Task: estimate the DFT (PBE) result for simple cubic Sn.
Answer: average band velocity magnitude at E$_{F}$ 13.07 10⁵ m/s

Q: What does PBE+D3 give for HgCd2Te3 (P3m1) (remark: without LO-TO splitting)?
A: The highest optical phonon frequency at Γ is 154 1/cm.

Q: What does r2SCAN+D3(BJ)-ATM give for Ba$_{2}$BiNbO$_{6}$ (P4/mmm, No. 123)?
A: The theoretical energy gap is 0.0 eV.
In the lab, Ba2BiNbO6 (double perovskite, R-3) shows a band gap of 2.8 eV (film, 300 K, UV-vis-NIR absorption).

Task: estimate the GW (G₀W₀@PBE) result for InGaAl2N4 (indium gallium aluminum nitride) (Pm, #6).
Answer: theoretical energy gap 2.8 eV